Computed values

cubic Sr(NO3)2 (space group Pa-3, no. 205) | vdW-DF3-opt2 | average volume per atom: 12.8 A^3/atom [experimental value: volume 13.29 Å³/atom (173 K, diffraction)]
Cu3PS4 (space group Pmn21) | rVV10 | lattice parameter a: 7.327 Å | b: 6.386 Å | c: 6.129 Å [experimental value: a = 7.289, b = 6.334, c = 6.083 Å (single crystal, 296 K, single-crystal XRD, on the paper's own axes)]
In (space group I4/mmm) | vdW-DF3-opt2 | bulk modulus B_0: 39 GPa [experimental value: bulk modulus 42 GPa]
chalcopyrite AgGaTe2 | optB86b-vdW | heat of formation: -0.21 eV atom⁻¹ [experimental value: formation enthalpy -119.6 kJ/mol (298 K, EMF)]
Ru3Sn7 (space group Im-3m) | optB86b-vdW | average volume per atom: 20.8 A^3/atom [experimental value: volume 20.46 Å³/atom (293 K, diffraction)]
monoclinic LaPO4 (space group P2_1/c, no. 14), geometry optimized at the r²SCAN-D4 level | r2SCAN (remark: of the electrons alone, at long wavelengths) | n: 1.83 | optical anisotropy Δn: 0.0576 [experimental value: refractive index 1.84 (monazite, at 589 nm, greatest principal value)]
rhombohedral V2O3 | AM05 | average volume per atom: 9.4 A^3/atom [experimental value: volume 9.86 Å³/atom (diffraction)]
cementite (Fe3C) (space group Pnma, no. 62) | LDA | heat of formation: 0.02 eV atom⁻¹ [experimental value: formation enthalpy 5 kcal/mol (298 K)]
tetragonal Na3MoO4Cl (space group P4/nmm, no. 129), using the r²SCAN-relaxed structure | B3LYP | theoretical VBM–CBM gap: 6.18 eV
CsSbSe2 (space group P21/c) | optB88-vdW | lattice parameter a: 7.671 Å | b: 10.171 Å | c: 7.545 Å | angle between the a and c axes: 102.48 degrees
thiospinel CuRh2S4 | HSEsol | Debye temperature T_D: 291 K
orthopyroxene-type MnGeO3 | r2SCANh | Debye temperature T_D: 449 K [experimental value: Debye temperature 230 K (orthopyroxene (enstatite type), calorimetric, from heat capacity between 15.6 and 29 K)]
tetragonal CsAg5Te3 (space group P4_2/mnm, no. 136) | r2SCAN0 | theoretical VBM–CBM gap: 1.55 eV
cubic Ce3Pd3Bi4 (space group I-43d, no. 220) | r2SCAN | Ce spin magnetic moment m_s: 0.91 Bohr magnetons
monoclinic KCu3S2 (space group C2/m, no. 12) | r2SCAN-L | heat of formation: -0.55 eV atom⁻¹
CsCl-type TlBr (space group Pm-3m) | AM05 | lattice parameter a: 3.969 Å [experimental value: a = 3.97 Å (cubic)]